Within GGA-PBE, KSrLaTeO6 (space group F-43m) is found to have a ΔE_f of -1.9 eV/atom.
TaNaS3 (space group R3c) was studied in GGA-PBE, where its volume per atom equals 22 Å3/atom.
carbon (space group Fd-3m) (-1.5% biaxial strain parallel to (001)) was studied in HSE06+D4, where its calculated band-gap energy equals 5.1 eV. Experimentally, unstrained C (diamond, Fd-3m) has a band gap of 5.47 eV.
fcc cobalt (ferromagnetic (111) planes stacked antiferromagnetically) was studied in GGA-PBE, where its mass density equals 9.537 g/cm³ and its mean nearest-neighbour (NN) spacing equals 2.439 angstrom. In experiments on Co (fcc, Fm-3m), the density is 8.8 g/cm³ (298 K).
orthorhombic NiGe (space group Pnma) (-0.8% biaxial strain in the (001) plane) was studied in GGA-PBE, where its cell length a equals 5.364 angstrom, its b equals 3.449 angstrom, its lattice parameter c equals 5.878 angstrom, its mass density equals 8.021 g/cm³, its mean nearest-neighbour (NN) spacing equals 2.348 angstrom and its shortest bond length from Ni to its first coordination sphere equals 2.348 angstrom. Experimentally, NiGe (Pnma) has a = 5.4, b = 3.45, c = 5.85 Å (powder, X-ray diffraction, on the paper's own axes).
Within GGA-PBE, Zr3SiO8 (space group R-3m) is found to have a ΔE_f of -3.0 eV/atom.
cubic antiperovskite Ca3NSb (at the lattice parameters of Ca3NBi) was studied in GGA-PBEsol, where its compression modulus equals 56 GPa.
Within GGA-PBE, Mg4AlNbO8 (space group I-4) is found to have a G_H of 33.94 GPa, a polycrystalline Young's modulus (Hill) of 91.23 GPa, a c11 of 116.4 GPa, a c12 of 89.00 GPa and a c13 of 83.16 GPa.
TaAuLiCl6 (space group R3) (pressure: 1.5 GPa) was studied in r2SCAN meta-GGA, where its mean density of states in a window of roughly ±0.2 eV centred on E_F equals 0.598 states/eV per atom.
InGa3Te4 (space group P3m1) (on the lattice of InGa3Se4) was studied in PBE+D3(BJ), where its lowest optical phonon frequency at Γ (imaginary shown as negative) equals 28.91 1/cm.
ZrTa2 (space group Fmmm) was studied in PET-OMAD-S (machine-learned potential), where its G_H equals 22.18 GPa, its polycrystalline Young's modulus (Hill) equals 63.10 GPa, its Poisson's ratio ν_H in the Hill approximation equals 0.422, its longitudinal sound velocity v_l (polycrystalline) equals 3.515 km s⁻¹, its transverse sound velocity v_t of the polycrystalline aggregate equals 1.290 km s⁻¹ and its Debye temperature from elastic wave velocities equals 164.0 K.
Sn2Mo (space group P6222) was studied in GGA-PBE, where its mass density equals 9.270 g/cm³, its mean nearest-neighbour (NN) spacing equals 2.916 angstrom, its cell length a equals 5.254 angstrom, its lattice parameter c equals 7.493 angstrom and its mean distance d_avg of the 10 nearest atoms from the Sn site equals 2.990 angstrom.